DFT results

Compound  Symmetry  Case  Functional  Atomic volume [Å³/atom]  expt.
Al4P2AsSb  No. 111  -2.4% uniaxial strain along [110]  MACE-MPA-0 (machine-learned potential)  23  -
SiO2  No. 227  at 1.5 GPa  rigid-ion Morse (force field)  17  SiO2 (Fd-3m) at ambient pressure: volume 15.04 Å³/atom (diffraction)
FeNiO2  Imma  -  PET-OMat-S (machine-learned potential)  10  -
ordered Si0.625Ge0.375  No. 215  at 1 GPa  PBEsol  21  -
ordered Ge0.125Si0.875  No. 115  -  SevenNet-0 (machine-learned potential)  21  -
Hg3Se2Te  No. 164  -  r2SCAN  25  -
SrZn2N2 (strontium zinc nitride)  No. 10  -0.8% uniaxial strain along [100]  r2SCAN  15  -
Li2GeWO6  No. 83  -  PBEsol  10  -